{"formula": "alpha-manganese monosulfide", "sg": "Fm-3m, cubic", "xc": "GGA-PBE", "remark": "not the ground state", "crystallographic density Dx [g/cm^3]": 4.383, "nearest-neighbor distance averaged over all atoms [angstrom]": 2.545, "lattice parameter along the a axis [angstrom]": 5.090, "average nearest-neighbor distance at the 6-coordinate Mn site [angstrom]": 2.545, "experiment": "density = 3.99 g/cm³ (cubic, theoretical density), a = 5.22 Å"}
{"formula": "Nb3Hf4", "sg": "Imm2, orthorhombic", "xc": "PET-OMat-S (machine-learned potential)", "remark": "without LO-TO splitting", "ω_max(Γ) [1/cm]": 173}